HSE06@PBE gives an isolated sheet of 1T-SnSe$_{2}$ [P$\bar{3}$m1] (layer count 3) a computed bandgap of 1.23 eV. Experiment gives bulk SnSe2 (P-3m1) a band gap of 1.03 eV. LDA predicts that a sheet of SnBiSbTe4 [R3m] (1 layer) has a m$_{e}$* of 0.10 m₀. LDA predicts that a (110) film of AuPt (about 8 Å thick, with Li for the outermost Au) has an electronic density of states near the Fermi level (within about 0.2 eV) of 0.502 states/eV per atom. LDA predicts that a manganese substitutional on zinc in Cd$_{2}$ZnS$_{3}$ [P3m1] (1 of 4 replaced) has an energy of substitution of 0.59 eV. r²SCAN gives the (10-10) surface of breithauptite (NiSb) [P63/mmc] (13.7 Å film) an E$_{vac}$ − E$_{F}$ of 4.68 eV. PBE gives a germanium substitutional in hexagonal diamond Si [P6$_{3}$/mmc] (biaxial ε$_{∥}$ = -1.5% on (0001), doping level 1/36) a computed largest spacing between adjacent energy levels near the Fermi level of 0.436 eV and a computed gap between the highest occupied and lowest unoccupied levels of 0.436 eV. Experiment gives undoped Si (4-layer polytype, P63/mmc) a band gap of 1.2 eV (optical transmission). PBEsol gives a (11$\bar{2}$0) slab of HgCdSTe [P3m1] (slab thickness = 4.4 Å) a CBM depth below vacuum of 3.58 eV. r²SCAN predicts that SnGeC$_{2}$Si$_{8}$ [Cm] (remark: doubtful: the cell and its end members may not have kept one structure) has an excess enthalpy over a mechanical mixture of P1 SnGe$_{3}$Si$_{8}$ and P1 SnC$_{3}$Si$_{8}$ of 169.6 meV atom⁻¹. PBE+D3(BJ) gives an iodine substitutional on tellurium (site 3 of 4) in Nb$_{3}$VSe$_{4}$Te$_{4}$ [P3m1] (x_I = 8.33%) a lattice parameter a of 3.507 Å, a lattice parameter c of 25.34 Å, a mean dopant-site bond length (CN = 3) of 2.787 Å and a volume change per atom of 0.441 %. PBE0 predicts that a gallium substitutional on calcium in Ca$_{4}$ZnO$_{5}$ [I4/m] (x_Ga = 8.33%) has a computed largest spacing between adjacent energy levels near the Fermi level of 2.197 eV, a computed gap between the highest occupied and lowest unoccupied levels of 1.663 eV, a total magnetization of the cell of 0.997 μ_B and a maximum site-projected spin moment of 0.343 μ_B. r²SCAN predicts that As substituting for Sb in MnPtSb [F-43m] (1 in 8) has an electronic density of states near the Fermi level (within about 0.4 eV) of 0.314 states/eV per atom, a total magnetization of the cell of 33.19 μ_B and a maximum site-projected spin moment of 4.168 μ_B. r²SCAN predicts that an isolated sheet of BAs [P6$_{3}$/mmc] (layer count 4) has an IP of 5.18 eV.